Computed values

## CaF$_{6}$Mn [R$\bar{3}$, #148]
DFT-PBEsol results
G$_{VRH}$: 15.49 GPa
Young's modulus E in the Hill approximation: 32.37 GPa
C$_{11}$: 29.68 GPa
C$_{12}$: -10.46 GPa
C$_{13}$: 11.55 GPa
C$_{33}$: 43.33 GPa

## ordered Hf$_{0.6}$Ti$_{0.4}$SSe [Cm, #8], under biaxial strain of -1% in the (010) plane
HSE06+D3(BJ) results
calculated band gap: 0.68 eV

## B$_{3}$Fe$_{2}$Os [R32, #155]
DFT-PBEsol results
remark: without LO-TO splitting
ω$_{max}$(Γ): 711 cm⁻¹

## ordered Cd$_{0.6}$Zn$_{0.4}$Se [Imm2, #44]
DFT-PBEsol results
G$_{VRH}$: 19.49 GPa
Young's modulus E in the Hill approximation: 52.41 GPa
Poisson's ratio (Voigt–Reuss–Hill average): 0.345
longitudinal acoustic velocity (polycrystalline average): 3.844 km s⁻¹
speed of sound (shear waves, polycrystal): 1.871 km s⁻¹

## As$_{4}$GeSTe$_{6}$ [P$\bar{3}$m1, #164], under biaxial strain of +1% in the (0001) plane
DFT-HSE06 results
calculated band gap: 0.49 eV

## O$_{3}$PbSn [Fd$\bar{3}$m, #227], under 2 GPa
r2SCAN+SOC results
cell volume per atom: 14.8 Å^3/atom
observed: O3PbSn (Fd-3m) at ambient pressure: volume 15.39 Å³/atom (diffraction)

## As$_{3}$B$_{6}$InSb$_{4}$ [R3m, #160]
DFT-PBEsol results
DOS within ~0.4 eV of E$_{F}$: 0.165 states/eV per atom

## Al$_{8}$Ir [I4/mmm, #139], under 10 GPa
PET-OMat-S (machine-learned potential) results
cell volume per atom: 14.4 Å^3/atom

## CI2Se4 [Pna21], at 6 GPa
HSE06+D3 results
longest I bond length in the first coordination shell: 2.779 Å
volume change: -25.46 %

## AlF$_{6}$La [Fm$\bar{3}$m, #225], ε_[110] = +2%, uniaxial
AM05 results
remark: doubtful
harmonic average of the effective mass of holes over crystal directions: 5.385 m0

## C$_{5}$H$_{4}$N$_{2}$O$_{3}$Te$_{2}$ [P$\bar{1}$, #2]
r2SCAN0 results
calculated E$_{g}$ (direct): 3.757 eV

## Ti [Pm$\bar{3}$n, #223]
DFT-r2SCAN results
bulk modulus: 100 GPa
observed: Ti (P63/mmc): bulk modulus 105.1 GPa (isothermal)

## Ag$_{5}$Cu$_{3}$ [P4/mmm, #123]
DFT-PBEsol results
DOS within ~0.2 eV of E$_{F}$: 0.273 states/eV per atom

## ordered K$_{2}$LiAl$_{0.5}$Ga$_{0.5}$P$_{2}$ [I222, #23]
DFT-HSE06 results
remark: doubtful
harmonic average of the effective mass of holes over crystal directions: 1.696 m0

## Ag$_{5}$Ge [C2/m, #12]
DFT-PBEsol results
calculated band gap: 0.00 eV

## Mo$_{5}$TaTiV [I4mm, #107]
DFT-HSE06 results
DOS within ~0.2 eV of E$_{F}$: 0.581 states/eV per atom